First-principles data

[hybrid DFT (HSE06)] ilmenite-type ZnGeO3: calculated least direct gap = 4.61 eV, calculated band gap with spin-orbit coupling = 4.42 eV
[DFT (r2SCAN)] Co7Pt (P-6m2): bulk modulus = 224 GPa
[r2SCAN+rVV10] Sc2IrAg (Fm-3m, No. 225): formation energy = -0.69 eV/atom
[the study of doping limits (r2SCAN, against HSE06's band edges)] MgSc2O4 (Fd-3m): n-type doping limit below the conduction-band bottom = 0.58 eV, p-type doping limit above the valence-band top = 2.00 eV
[DFT (r2SCAN)] La2Cu9In3(001) (Pnnm, No. 58): surface energy = 1.14 J/m2
[DFT (r2SCAN)] NaPO2NH (R-3): net magnetic moment = 0.00 μB/atom
[r2SCAN+rVV10] ZnGa2TiN4(110) (I-42m, No. 121) (remark: from the mean of two faces 1.8 eV apart): semilocal electron affinity = 2.57 eV, semilocal ionisation energy = 5.58 eV
[the study of a defect (r2SCAN+rVV10, against HSE06's band edges)] HgCd2Te3 (Cc, No. 9), Na_i: defect's formation energy in mid-gap, under the growth that favours it = 0.23 eV, interstitial's formation energy in mid-gap, from its element = -1.32 eV
[DFT (r2SCAN)] CaSiO3(10-2) (P21/c, No. 14): semilocal ionisation energy = 6.48 eV, semilocal electron affinity = 0.77 eV
[DFT (r2SCAN)] LiAg (I41/amd, No. 141): volume = 16.4 Å³/atom; vs experiment: LiAg (Pm-3m): volume 15.90 Å³/atom (diffraction)
[r2SCANh] Bi3GaO6 (Cm, No. 8), spin-unpolarized: volume = 15.6 Å³/atom
[BEEF-vdW, on RPBE's structures] Ni6ZnGa8(11-23) (R-3, No. 148): adsorption energy of H by BEEF-vdW = -0.15 eV, adsorption energy of CO by BEEF-vdW = -1.18 eV, adsorption energy of H less that of CO by BEEF-vdW = 1.02 eV